DFT results

SeO2 (space group Fdd2) / GGA-PBEsol / atomic volume: 14 Å^3/atom; vs observed: SeO2 (P42/mbc): volume 14.75 Å³/atom (286 K, diffraction)
MgTi3Ir2NiIn2 (space group Amm2) / GGA-PBEsol / Debye temperature ΘD from the average sound velocity: 331.6 K
ordered Cs0.25Rb0.75GdSe2 (space group R-3m) / GGA-PBEsol / magnetic moment per atom: 1.8 μB/atom
Sc2Se2Te (space group Immm), +1% (001) biaxial strain / r²SCAN / directionally averaged hole effective mass (harmonic mean): 0.265 mₑ / E_strain: 2.025 meV/atom / mean biaxial stress (tension positive): 1.188 GPa
Zr4NO (space group I41md) / SCAN+rVV10 (remark: doubtful: the average over energy may be far from the value at the Fermi level itself, and can even change the other way) / electronic density of states near the Fermi level (within about 0.4 eV): 0.466 states/eV per atom
CHfTi2 (space group P63/mmc) / PET-OMat-S (machine-learned potential) (remark: without LO-TO splitting) / highest Γ-point phonon frequency: 616 cm^-1
InAl2NAs2 (space group P3m1) / revTPSS / electronic density of states near the Fermi level (within about 0.4 eV): 0.133 states/eV per atom
HfSe2SnTe2 (space group Cm) / r2SCAN+D3(BJ) / atomic volume: 29 Å^3/atom
Co2NiCu2 (space group C2/m) / PET-OMat-S (machine-learned potential) / heat of formation: 0.1 eV/atom
Cu2Ga2La3 (space group C2/m) / HSE / computed bandgap energy: 0.0 eV
NiRh5 (space group P-3m1) / optPBE-vdW / magnetic moment per atom: 0.1 μB/atom
TiNb2Mo (space group Immm) / GGA-PBEsol / atomic volume: 17 Å^3/atom
Al2O6PbZr (space group R3), R3 ordering, 100% unlike pairs / SevenNet-l3i5 (machine-learned potential) / atomic volume: 11 Å^3/atom
ScPd2Ga7 (space group I4/mmm) / r²SCAN / atomic volume: 17 Å^3/atom
CN4SiSr2 (space group C2/m), -0.8% (001) biaxial strain / GGA-PBEsol / low-frequency dielectric constant: 9
HfZrN2 (space group Pmmn) / GGA-PBEsol / electronic density of states near the Fermi level (within about 0.2 eV): 0.304 states/eV per atom
GeNi6Pt (space group P-6m2), ferromagnetically ordered / GGA-PBEsol / electronic density of states near the Fermi level (within about 0.2 eV): 1.526 states/eV per atom / spin polarization near EF: -39.32 % / highest spin moment of any atom: 0.300 μ_B
AsCsNa2O4 (space group I-42m) / MACE-MPA-0+D3(BJ) (machine-learned potential) / heat of formation: -1.9 eV/atom
ordered Cs2AuP0.5Sb0.5 (space group Amm2) / GGA-PBEsol / polycrystalline shear wave velocity: 0.946 km/s / Debye temperature ΘD from the average sound velocity: 95.01 K
NiPt3Te4 (space group Fmmm) / GGA-PBEsol / atomic volume: 25 Å^3/atom
CsMnCl3 (space group Pm-3m) / PBE0 / magnetic moment per atom: 0.0 μB/atom
Ca4MgS6Sr (space group C2/m) / DFT-LDA (remark: doubtful: it includes the strain energy of another functional's geometry) / heat of formation: -2.2 eV/atom
Ag2Pb3 (space group P63/mmc) / GAM / electronic density of states near the Fermi level (within about 0.2 eV): 0.460 states/eV per atom
CCl6Ga4O (space group R3m) / HSE06+D3 / atomic volume: 27 Å^3/atom
FePd4 (space group I4/m), spins up-up-down / r²SCAN / highest spin moment of any atom: 3.460 μ_B / energy referenced to the calculation started from parallel spins: 84.29 meV per Fe atom
Zn2Pb2GeO8 (space group C2/m), on the lattice of Zn2Sn2GeO8 / GGA-PBEsol / electron effective mass: 0.23 mₑ
Cu8Ga4Mn2ScTi (space group I4/mmm) / r²SCAN / electronic density of states near the Fermi level (within about 0.4 eV): 0.309 states/eV per atom / spin polarization near EF: 3.88 % / highest spin moment of any atom: 3.914 μ_B
AlAuLa (space group C2/m) / HSE / heat of formation: -0.7 eV/atom
BaMg3Ge8O20 (space group Pm) / rigid-ion Morse (force field) / atomic volume: 11 Å^3/atom
Au5Mn (space group Pmmn) / PBEsol+DMFT / largest long-lived d-shell local moment in the paramagnetic state: 3.910 μ_B / max. d-shell μ_inst: 3.990 μ_B
Ag5SeTe2 (space group C2/c), +1.2% (001) biaxial strain / r²SCAN / atomic volume: 27 Å^3/atom
MgZnLa2Ge2 (space group Immm) / HSE (remark: without LO-TO splitting) / highest Γ-point phonon frequency: 250 cm^-1